First-principles data

HSE06 predicts that Mg2HfGeO6 (R3, #146) (R3 ordering, 100% unlike pairs) has a volume of 10.3 Å³ per atom.
PBEsol predicts that LaY2ScP4 (P2/m, #10) has a volume of 22.2 Å³ per atom.
BLYP gives TiRhCu2 (I4/mmm, #139) (-3% [100] uniaxial strain) a volume of 14.0 Å³ per atom.
PBEsol predicts that MoNi3 (Pmmn, #59) (ε_biax = +1.2% in the (010) plane) has a volume of 11.6 Å³ per atom. Experiment gives unstrained MoNi3 (Pmmn) a volume of 11.90 Å³/atom (diffraction).
r²SCAN+D3(BJ) predicts that gray As (R-3m, #166) (-2% [1-100] uniaxial strain) has a volume of 21.6 Å³ per atom. In experiments on unstrained As (R-3m), the volume is 21.30 Å³/atom (4 K, diffraction).
r²SCAN+D3(BJ)-ATM+SOC gives In5Al3P4Sb4 (R3m, #160) a volume of 27.8 Å³ per atom.
PBEsol gives Ti8Ni (I4/mmm) (at 12 GPa) a volume of 14.3 Å³ per atom.
PBEsol gives CoNi3SiGe (P3m1) (at 9 GPa) a volume of 10.5 Å³ per atom.
PBEsol gives PtPd7 (Cmmm, #65) (-1.5% [001] uniaxial strain) a volume of 14.5 Å³ per atom.
SevenNet-l3i5 (machine-learned potential) predicts that Cd4PbTe5 (R-3m) has a volume of 30.1 Å³ per atom.
PBEsol gives Pd7Ge4 (Imm2) a volume of 15.1 Å³ per atom.
PBEsol predicts that bcc Sn has a volume of 25.9 Å³ per atom. Experiment gives Sn (I41/amd) a volume of 27.06 Å³/atom (298 K, diffraction).
r2SCAN predicts that Cd2HgZnS4 (Cm, #8) has a volume of 24.0 Å³ per atom.
Stillinger-Weber (force field) predicts that CdHgSSe (I-4m2, #119) has a volume of 26.4 Å³ per atom.
SevenNet-0 (machine-learned potential) gives Rb2PdPtO4 (C2, #5) (C2 atomic arrangement) a volume of 22.6 Å³ per atom.
HSE06 predicts that Pt9AuSn2 (P4/mmm) (+3% biaxial strain in the (001) plane) has a volume of 16.2 Å³ per atom.
r2SCAN gives La3AgO6 (P2/m) a volume of 15.4 Å³ per atom.
PBEsol gives CaZn7O12 (Im-3) (+2% biaxial strain in the (001) plane) a volume of 10.4 Å³ per atom.
r2SCAN gives Re3Ir (Pm-3m, #221) a volume of 14.5 Å³ per atom.
PBEsol predicts that Ni3Pb4 (R-3m, #166) has a volume of 20.1 Å³ per atom.
r²SCAN+rVV10 predicts that TiSn4C5 (P3m1, #156) has a volume of 15.5 Å³ per atom.
r2SCAN predicts that ordered Mg0.375Hg0.625S (R3m, #160) (at 2 GPa) has a volume of 24.0 Å³ per atom.
rVV10 gives C6H5I2N (P212121) (-1% biaxial strain in the (010) plane) a volume of 14.0 Å³ per atom. In experiments on unstrained C6H5I2N (P212121), the volume is 14.58 Å³/atom (200 K, diffraction).
EAM (force field) predicts that Pd4Mg3Al (P4/mmm, #123) (P4/mmm ordering, 33% unlike pairs) has a volume of 17.6 Å³ per atom.